First-principles data

Crystal	Symmetry	experiment	Method	Volume per atom [Å³/atom]
Ta2CTe2	R-3m	-	LDA	19
Ba2PdO3	Immm	volume = 17.39 Å³/atom (diffraction)	PBEsol	17
YAgO	P4/nmm	-	r2SCAN	18
beryllium mercury lead arsenide BeHgPb2As4	I-42m	-	PBEsol	26